{"compound": "zinc-blende SiGe", "system": "+2% (110) biaxial strain", "method": "AM05", "V/N [Å³ per atom]": 22.4}
{"compound": "Ba4Se3Te", "space_group": "I4/mmm, No. 139", "method": "ωB97X", "theoretical band gap Eg [eV]": 6.87}
{"compound": "ZnTl2SiP4", "space_group": "I-42m, No. 121", "method": "WC", "electron effective mass [m_e]": 0.05}
{"compound": "Ca4TaNbN6", "space_group": "C2, No. 5", "method": "DFT (PBEsol)", "hole effective mass (harmonic mean over directions) [m_e]": 0.541, "GH [GPa]": 53.11, "polycrystalline Young's modulus (Hill) [GPa]": 139.7, "Poisson's ratio (Hill)": 0.315, "longitudinal sound velocity vl (polycrystalline) [km/s]": 6.429}
{"compound": "Ca3Zn2Ga", "space_group": "P4/mmm, No. 123", "system": "+1% (100) biaxial strain", "method": "HSE06 hybrid DFT", "theoretical band gap Eg [eV]": 0.00}
{"compound": "Heusler FeCo2Ge", "space_group": "Fm-3m, No. 225", "system": "[110] axis strained uniaxially by +1.2%", "observed": "unstrained FeCo2Ge (Fm-3m): saturation moment per atom 1.498 μB (polycrystal, saturation magnetization)", "method": "MS-PBEl", "net magnetization [μB per atom]": 1.50}
{"compound": "AlGa2PAs2", "space_group": "I-4m2, No. 119", "method": "DFT (PBEsol)", "remark": "doubtful", "average electronic part of the relative permittivity": 11.19, "static refractive index n(0) averaged over directions": 3.345}
{"compound": "Pb2HgSnS4", "space_group": "Pmm2, No. 25", "method": "r2SCAN meta-GGA", "density of states N(E) averaged over approximately EF ± 0.2 eV [states/eV per atom]": 0.106}
{"compound": "MgNb2O6", "space_group": "C2/m", "method": "HISS+SOC", "remark": "doubtful", "electron effective mass [m_e]": 1.50}
{"compound": "FrLuTe2", "space_group": "P6_3/mmc, No. 194", "method": "DFT-LDA", "theoretical band gap Eg [eV]": 1.21}
{"compound": "CaZnSbH", "space_group": "R-3m", "method": "N12", "electron effective mass [m_e]": 0.48}
{"compound": "La2Ru3Pt", "space_group": "R-3m", "method": "r2SCAN meta-GGA", "density of states N(E) averaged over approximately EF ± 0.2 eV [states/eV per atom]": 0.607}
{"compound": "Pb3PtS7Te", "space_group": "R3m, No. 160", "method": "r2SCAN+rVV10", "electron effective mass [m_e]": 0.59}
{"compound": "CdAl2SeTe3", "space_group": "P1", "system": "+3% uniaxial strain along [010]", "method": "DFT (PBEsol)", "remark": "without LO-TO splitting", "ω_max(Γ) [cm⁻¹]": 342}
{"compound": "NiGe2", "space_group": "Fm-3m", "method": "HISS", "theoretical band gap Eg [eV]": 0.00}
{"compound": "Mn6N", "space_group": "P-31m, No. 162", "system": "-0.8% (0001) biaxial strain", "method": "r2SCAN meta-GGA", "V/N [Å³ per atom]": 9.7}